First-principles data

formula & symmetry & system & theory & remark & highest phonon wavenumber at q = 0 (without LO–TO splitting) [1/cm] & measured \\
\hline
MgSiO$_3$ & Ibam, No. 72 & +2.25% shear strain between [001] and [010] & PET-OMat-S (machine-learned potential) & without LO-TO splitting & 1086 & unstrained MgSiO3 (R-3): highest zone-centre phonon 802 cm⁻¹ (powder, 293 K, Raman spectroscopy) \\
ordered Sn$_{0.5}$Ge$_{1.5}$C & P3m1, No. 156 & at 2.5 GPa & LDA & without LO-TO splitting & 667 & - \\
magnesium scandium hafnium oxide MgSc$_2$HfO$_6$ & R$\bar{3}$, No. 148 & - & r²SCAN & without LO-TO splitting & 665 & - \\
Ca$_2$Co$_4$B$_4$ON & Cmmm, No. 65 & +2.4% uniaxial strain along [100] & GGA-PBEsol & without LO-TO splitting & 1207 & - \\
AgGeSb & F$\bar{4}$3m, No. 216 & - & PET-OMAD-S (machine-learned potential) & without LO-TO splitting & 120 & - \\
Zr-Mn-Pt compound ZrMnPt & P4/nmm, No. 129 & - & GGA-PBEsol & not the ground state; without LO-TO splitting & 239 & - \\
indium gallium aluminum arsenide In$_3$GaAlAs$_5$ & Imm2, No. 44 & - & GGA-PBEsol & without LO-TO splitting & 348 & - \\
V-Ni-Pd compound V$_4$NiPd & Cmmm, No. 65 & +3% biaxial strain in the (001) plane & HSE & without LO-TO splitting & 299 & - \\
ordered Mg$_{0.8}$Cd$_{0.2}$O & I4/m, No. 87 & - & r²SCAN & doubtful: two programs disagree under PBEsol; without LO-TO splitting & 600 & - \\
yttrium vanadium sulfide YVS$_4$ & P$\bar{1}$, No. 2 & at 3 GPa & rVV10 & without LO-TO splitting & 524 & - \\
La-Co-Rh-Ni compound La$_2$CoRh$_2$Ni & C2/m, No. 12 & +0.8% uniaxial strain along [010] & MACE-MPA-0 (machine-learned potential) & without LO-TO splitting & 207 & - \\
Ni-Ga-Al compound Ni$_2$Ga$_2$Al & P$\bar{3}$m1, No. 164 & - & PET-OMAD-S (machine-learned potential) & without LO-TO splitting & 357 & - \\
Zr-In compound Zr$_3$In & P6$_3$/mmc, No. 194 & - & r²SCAN & without LO-TO splitting & 204 & - \\
CsSbI$_6$ & R$\bar{3}$m, No. 166 & - & PBEsol+D3(BJ) & without LO-TO splitting & 149 & - \\
Sr-Cu-Zn compound Sr$_2$CuZn & R3m, No. 160 & +3.6% uniaxial strain along [11-20], other dimensions held & GGA-PBEsol & without LO-TO splitting & 166 & - \\
Cd3ZnSe3Te & Pm & -0.8% biaxial strain in the (010) plane & HSE & without LO-TO splitting & 209 & - \\
KHgBiF6 & P-6 & - & GGA-PBEsol & without LO-TO splitting & 390 & - \\
Sr$_2$NCl & P6$_3$/mmc, No. 194 & - & GGA-PBEsol & without LO-TO splitting & 446 & - \\
Zr-Al-Ga compound ZrAl$_2$Ga & P4/mmm, No. 123 & - & GGA-PBEsol & without LO-TO splitting & 317 & - \\
zirconium zinc silicide Zr$_2$ZnSi & P4/mmm, No. 123 & - & MACE-MPA-0 (machine-learned potential) & without LO-TO splitting & 326 & - \\
Rh-Pt-Zn compound RhPt$_2$Zn & P4/mmm, No. 123 & - & PET-MAD-S 1.6 (machine-learned potential) & without LO-TO splitting & 217 & - \\
ordered Mg$_{0.8}$Zn$_{0.2}$Se & I$\bar{4}$m2, No. 119 & - & PET-OMat-S (machine-learned potential) & without LO-TO splitting & 329 & - \\
Hf2Co & I4/mcm & - & r²SCAN & without LO-TO splitting & 231 & - \\
gamma-TiAl & - & +1.2% shear strain between [001] and [110] & LDA & without LO-TO splitting & 321 & - \\